Calculated properties

Compound  Space group  System  Method  Remark  Result  experimental value
TaNbCSi  R3m, #160  -  DFT (PBE)  doubtful: it includes the strain energy of another functional's geometry  energy of formation -0.43 eV per atom  -
Sc2CoZn4Pb4  Pmm2  -  DFT (PBE)  -  density of states within about 0.4 eV of the Fermi level 0.519 states/eV per atom  -
cubic Pt3Al  -  +0.8% biaxial strain in the (001) plane  DFT (PBEsol)  -  volume 14.7 Å³ per atom  -
RbC8  P6/mmm  +2% biaxial strain in the (0001) plane, other dimensions held  DFT (PBE)  doubtful  energy relative to the unstrained cell 20.91 meV/atom  -
Hf3N4  I-43d, #220  -  HSE06@PBE  -  calculated band gap 2.98 eV  Hf3N4 (cubic Th3P4 type, I-43d): band gap = 1.8 eV (nearly direct; spectroscopy combined with theory, soft X-ray spectroscopy)
PbSnS2  R-3m, #166  -  DFT (PBEsol)  -  volume 25.6 Å³ per atom  -
B2 ZrRu  Pm-3m  -  DFT (PBE)  -  volume 17.5 Å³ per atom  volume = 17.21 Å³/atom (diffraction)
Cd2AsCl  R3m  +2.4% biaxial strain in the (0001) plane  CHGNet 0.3.0+D3(BJ) (machine-learned potential)  doubtful: it relaxed to a cell whose proportions differ from the given one's by over 8%  volume 28.4 Å³ per atom  -